intermetallic Li2Sn (space group P-3m1); DFT-r2SCAN; volume 18.8 Å³/atom
Ba4FeO5 (barium iron oxide) (space group Pmmm); r2SCAN+U; volume 19.1 Å³/atom
V3MoO8 (vanadium molybdenum oxide) (space group Cmmm); DFT-r2SCAN; volume 10.2 Å³/atom
LiNiF4 (lithium nickel fluoride) (space group P21/c); r2SCAN+U; volume 10.1 Å³/atom
KBr·2H2O (space group I-42d); DFT-r2SCAN; volume 14.6 Å³/atom
rubidium cadmium trichloride (RbCdCl3) (space group P4/mbm); DFT-r2SCAN; volume 27.9 Å³/atom; vs measured: RbCdCl3 (Pnma): volume 26.90 Å³/atom (diffraction)
MoNe2S2 (space group P-3m1); r2SCAN+rVV10; volume 18.6 Å³/atom
ε-oxovanadium(V) phosphate (space group Cc); DFT-r2SCAN; volume 11.7 Å³/atom; vs measured: VO(PO4) (Pnma): volume 11.87 Å³/atom (diffraction)
beta-technetium(III) chloride; r2SCAN+rVV10; volume 21.3 Å³/atom; vs measured: volume 21.35 Å³/atom (100 K, diffraction)
vanadium trifluoride (VF3) (space group R-3c); r2SCAN+U; volume 12.6 Å³/atom; vs measured: volume 12.95 Å³/atom (diffraction)
NiReF6 (nickel rhenium fluoride) (space group R-3); r2SCAN+U; volume 12.5 Å³/atom
intermetallic WNiBe (space group Pnma); DFT-r2SCAN; volume 11.0 Å³/atom
Ni3S2SbSn (space group R-3m); DFT-r2SCAN; volume 16.4 Å³/atom
IrGaGe (iridium gallium germanide) (space group P4/nmm), spin-restricted; DFT-r2SCAN; volume 16.2 Å³/atom
ThTc2Ru2B4 (space group P-4); DFT-r2SCAN; volume 12.8 Å³/atom
CsCu3O4 (cesium copper oxide) (space group P4/mmm); r2SCAN+rVV10; volume 17.5 Å³/atom